Simulation summary

Compound & Symmetry & Case & experimental value & Method & Volume per atom [Å3/atom] \\
\hline
Cs2ZrCl6 & P-3m1 & +1% uniaxial strain along [1-100] & unstrained Cs2ZrCl6 (Fm-3m): volume = 31.31 Å³/atom (diffraction) & HSE12+SOC & 32.9 \\
BaLaFeO4 & No. 107 & - & - & HSE06 & 14.7 \\
Hf3Ru6In2Ga & No. 71 & - & - & HSE06 & 16.0 \\
Y6WO12 & No. 148 & - & volume = 13.45 Å³/atom (diffraction) & PBEsol & 13.3 \\
MgNi3S4 & No. 215 & - & - & PBEsol & 16.4 \\
Hf2ReS3Te3 & No. 156 & - & - & LDA & 22.7 \\
Mo7Cu & No. 123 & - & - & EAM (force field) & 15.4 \\
Cd2Hg2ZnSe5 & No. 160 & (10-10)-plane biaxial strain: -1.2% & - & r²SCAN0 & 27.1 \\
Rb2TeBr6 & No. 87 & - & - & PBEsol & 34.3 \\
Ca2PtNiGe2 & No. 115 & - & - & r²SCAN+rVV10 & 19.9 \\
LaIr & No. 166 & - & - & MS-PBEl & 30.7 \\
cubic AlP & - & under uniaxial strain of +3.6% in the [111] direction & - & LDA & 20.5 \\
CsLiCu2Br4 & No. 23 & under uniaxial strain of -1% in the [100] direction & - & PBEsol & 30.8 \\
Al2Se3 & Cc & -2% biaxial strain in the (001) plane & unstrained Al2Se3 (Cc): volume = 24.63 Å³/atom (diffraction) & HISS & 24.2 \\
Cu4SeO & No. 215 & - & - & vdW-DF3-opt1 & 17.1 \\
SnGeSSe & No. 59 & P = 1.5 GPa & - & r2SCAN & 23.3 \\